Q: What does SevenNet-l3i5+D3(BJ) (machine-learned potential) give for Na2SrOsO6 (space group Fm-3m)?
A: The lowest optical phonon at the zone centre (negative if imaginary) is -148.9 cm⁻¹.

Q: What does HSE06+D3(BJ) give for Hf2ZrTe5Se (space group Cm)?
A: The density of states within about 0.4 eV of the Fermi level is 0.174 states/eV per atom.

Task: estimate the TPSS result for the iron silicide FeSi (space group Pm-3m) ((001) plane strained biaxially by +3%, remaining dimensions unchanged) (remark: doubtful).
Answer: density of states within about 0.2 eV of the Fermi level 0.340 states/eV per atom and mean Fermi velocity 1.782 10⁵ m/s

Q: What does PET-OMat-S (machine-learned potential) give for ZnCo3Al2 intermetallic (space group P4/mmm)?
A: The shear modulus (Hill average) is 102.9 GPa, the Young's modulus (Hill average) is 256.9 GPa, the elastic constant C11 is 264.7 GPa, the elastic constant C12 is 123.3 GPa, the elastic constant C13 is 124.2 GPa and the elastic constant C33 is 258.8 GPa.

Q: What does r2SCAN give for the nickel phosphide NiP2 (space group P21/c)?
A: The formation energy is -0.33 eV per atom.
In experiments on NiP2 (C2/c), the formation enthalpy is -129 kJ/mol (powder, thermochemical tables).

Task: estimate the LDA result for HfPt2Au intermetallic (space group P4/mmm).
Answer: volume 16.1 Å³ per atom

Task: estimate the PBEsol result for ordered Hg0.4Cd0.6 (space group C2/m).
Answer: density of states within about 0.2 eV of the Fermi level 0.298 states/eV per atom

Task: estimate the r2SCAN result for MgCN2 (space group P63/mmc).
Answer: volume 10.8 Å³ per atom

Q: What does PBEsol give for the europium manganese phosphide EuMn2P2 (space group P-3m1) (constrained to the EuMn2As2 lattice)?
A: The mean distance to the nearest neighbour is 2.423 Å and the mean distance from the P site to its 4 nearest neighbours is 2.334 Å.

Task: estimate the r2SCAN+rVV10 result for ZrIr2Pt intermetallic (space group P4/mmm).
Answer: density of states within about 0.2 eV of the Fermi level 0.420 states/eV per atom and mean Fermi velocity 6.350 10⁵ m/s

Q: What does PBEsol give for LaYAgZn intermetallic (space group P4mm)?
A: The elastic constant C13 is 54.58 GPa, the elastic constant C33 is 77.97 GPa, the elastic constant C44 is 32.82 GPa, the Drude plasma energy (mean over directions) is 3.541 eV, the Drude plasma energy (in the basal plane) is 3.592 eV and the Drude plasma energy (along c) is 3.437 eV.

Q: What does rVV10 give for ScGeSe3 (space group Cmc21) (biaxial ε∥ = -0.5%, (010) plane)?
A: The lowest optical phonon at the zone centre (negative if imaginary) is 28.70 cm⁻¹.